At the HSE06@PBE level, a two-dimensional (2D) nanosheet of AgBiCl₂O (space group Cmcm, #63) (1L) shows a VBM depth below vacuum of 6.04 eV.

According to vdW-DF2, a (101̄0)-oriented slab of strontium (≈7 Å thick, Sr → Ca substitution at the outermost Sr sites) (remark: doubtful) has a DOS within ~0.2 eV of EF of 0.783 states/eV per atom.

At the PBE+D3(BJ) level, a two-dimensional (2D) nanosheet of HfS₄Sn (space group C2/m, #12) (3-layer stack) shows a cleavage energy Ecl of 0.36 J/m2.

According to MACE-MPA-0 (machine-learned potential), a Sb(Mg) center in MgO₃Zn₂ (space group P3̄m1, #164) (biaxial ε∥ = +3% in (0001) ({111} in cubic indices), 1/4 substitution) has an energy of substitution of 6.31 eV.

According to DFT-PBE, a Fe(Pt) center in NiPtSi₂ (space group Pmn2₁, #31) (doped with 25% iron) has a lattice parameter a of 3.457 Å, a b-axis length of 5.307 Å, a c of 5.835 Å, an average nearest-neighbor distance at the 10-coordinate dopant site of 2.501 Å and a volume change per atom of -3.634 %.

At the PBE+D3 level, the (11-20) surface of MgHgSe2 (space group P3m1) (8.5 Å film) (remark: doubtful: it includes the strain energy of another functional's geometry) shows a surface energy σ of 0.41 J/m2.

According to DFT (LDA), a (100)-oriented slab of IrRh₅ (roughly 13 Å in thickness, a {111} face of the cubic parent, outermost rhodium substituted with copper) (remark: doubtful) has a DOS within ~0.2 eV of EF of 1.224 states/eV per atom.

According to rigid-ion Morse (force field), O₄SiSn (space group Immm, #71) has a volume of 10.2 Å³/atom.

At the DFT-PBEsol level, the (100) Ge₂PtTi surface (space group Pmn2₁, #31) (5.5 Å thick film) shows a DOS within ~0.2 eV of EF of 0.642 states/eV per atom.

According to DFT-PBEsol, a neutral Y-on-Rh antisite in YRh2 (space group Fd-3m) (24-atom cell) has a mean radial shift ⟨Δr⟩ of the defect's first neighbours (negative if inward) of 0.032 Å and a largest atomic shift in the host crystal of 0.127 Å.

At the DFT-r2SCAN level, a Gaᵢ× center in Al₃GaN₄ (space group P3m1, #156) (32-atom simulation cell, +3% equibiaxial strain parallel to (0001)) shows a theoretical largest gap near EF of 1.526 eV and a theoretical electronic gap between occupied and empty levels of 0.000 eV. In experiments on Al3GaN4 (alloy, P63mc), the band gap is 5.2 eV (film, doped, 295 K, photoluminescence).

According to DFT-PBE, the (11-20) surface of CoFe (space group R-3m) (7.6 Å film) has an E_vac − EF of 4.08 eV.

According to MACE-MPA-0 (machine-learned potential), Mg5Zn2O7 (space group R-3m) has a C44 of 71.35 GPa.

At the rev-vdW-DF2 level, a two-dimensional (2D) nanosheet of GeSe₂Sn (space group Pmc2₁, #26) (2-layer stack) shows a cleavage energy Ecl of 0.54 J/m2.

At the DFT-PBEsol level, a neutral Ti vacancy in ilmenite-type ZnTiO3 (space group R-3) (40-atom cell) shows a mean radial shift ⟨Δr⟩ of the defect's first neighbours (negative if inward) of 0.229 Å and a largest atomic shift in the host crystal of 0.305 Å.

According to rigid-ion Morse (force field), GeO₈SiSn₂ (space group Pmmm, #47) has an elastic Debye temperature θD of 667.6 K.

According to DFT-PBE, the (001) chromium monosilicide surface (space group P2₁3, #198) (9.1 Å thick film) (remark: doubtful) has a DOS within ~0.2 eV of EF of 1.000 states/eV per atom.

According to PET-OMat-S (machine-learned potential), the (010) AlBN₂ surface (space group Pmc2₁, #26) (10.1 Å thick film) has a surface energy σ of 2.76 J/m2.

According to DFT-PBE, InAlGa2O6 (space group R3) (remark: doubtful: it includes the strain energy of another functional's geometry) has an enthalpy of mixing ΔH_mix from the R3 end members InGa₃O₆ and InAl₃O₆ of 3.393 meV per atom.

At the DFT (LDA) level, a (112̄0)-oriented slab of arsenic (≈10 Å thick, As → P substitution at the outermost As sites) (remark: doubtful) shows an E_vac − EF of 5.17 eV.

At the LDA+U level, a Br(Cl) center (4-fold site) in Cl₉Cr₂Rb₃ (space group P6₃/mmc, #194) (1 of 18 replaced) shows a net spin magnetization integrated over the cell of 12 Bohr magnetons and a maximum local spin moment of 2.779 Bohr magnetons.

At the DFT-PBE level, an In(Ga) center in AlGaSe₄Zn (space group I4̄, #82) (1 of 5 replaced) (remark: doubtful: it includes the strain energy of another functional's geometry) shows an energy of substitution of 0.19 eV.

At the DFT-r2SCAN level, K₂NbO₆Ta (space group I4mm, #107) shows a volume of 12.8 Å³/atom.

At the PBE+D3(BJ) level, SeTe₁₁ (space group C2, #5) shows a heat of formation of 0.00 eV/atom.

At the PET-OMAD-S (machine-learned potential) level, Ag₄Al₃In (space group P6̄m2, #187) shows a volume of 17.0 Å³/atom.

At the DFT-PBE level, the (010) surface of WP2 (space group Cmc21) (22.4 Å film) shows a surface energy σ of 1.41 J/m2.

According to WC, Ca₂InN (space group Cmcm, #63) has a heat of formation of -0.96 eV/atom.

According to GLLB-SC, the (11-20) surface of Na2PdC2 (space group P-3m1) (6.7 Å film) has a theoretical Eg of 2.27 eV. In experiments on bulk Na2PdC2 (P-3m1), the smallest direct gap is 2.09 eV (powder, diffuse reflectance).

According to DFT-PBEsol, Sn3PbS4 (space group Pm-3m) has an aggregate compressional wave velocity VP of 4.209 km s⁻¹, a polycrystalline transverse sound velocity of 2.329 km s⁻¹ and an elastic Debye temperature θD of 267.3 K.

At the PW91 level, CdMn3Se4 (space group P3m1) (under +2.4% of biaxial strain in the (0001) plane) shows a maximum local spin moment of 4.667 Bohr magnetons.

According to DFT (LDA), NbMoW2Te8 (space group Pm) (remark: doubtful: it includes the strain energy of another functional's geometry) has a heat of formation of -0.24 eV/atom.

At the DFT-r2SCAN level, a Sn(Ga) center (site 1 of 5) in AlGa₅P₆ (space group P3m1, #156) (doped with 20% tin) (remark: doubtful: the moment doesn't fit the electron count, so bands are partly filled on this k-mesh) shows a net spin magnetization integrated over the cell of 0.697 Bohr magnetons and a maximum local spin moment of 0.119 Bohr magnetons.